At the HSE06 level, trigonal Bi<sub>2</sub>CaBa<sub>2</sub> (No. 164) shows a volume of 43.2 Å³ per atom.

At the r2SCAN level, CdMgS2 (Pmn21) (-2.4% uniaxial strain along [001]) shows a volume of 23.9 Å³ per atom.

At the r2SCAN+D3(BJ) level, ZrSe5 (Cmcm) (-2.4% uniaxial strain along [001]) shows a volume of 25.8 Å³ per atom.

According to MACE-MPA-0 (machine-learned potential), AgAlGeSe3S (P1) has a volume of 25.4 Å³ per atom.

At the WC level, trigonal In<sub>2</sub>AuPd<sub>2</sub> (No. 156) shows a volume of 19.0 Å³ per atom.

According to rVV10, hexagonal GaNb<sub>3</sub>C<sub>2</sub> (No. 194) has a volume of 13.7 Å³ per atom.

When Pd (Fm-3m) is measured, the volume is 14.71 Å³/atom (diffraction). At the MS2 level, hcp Pd (P63/mmc) shows a volume of 14.7 Å³ per atom.

At the vdW-DF2 level, trigonal Rh<sub>3</sub>P<sub>3</sub>I<sub>5</sub>Cl (No. 157) shows a volume of 28.2 Å³ per atom.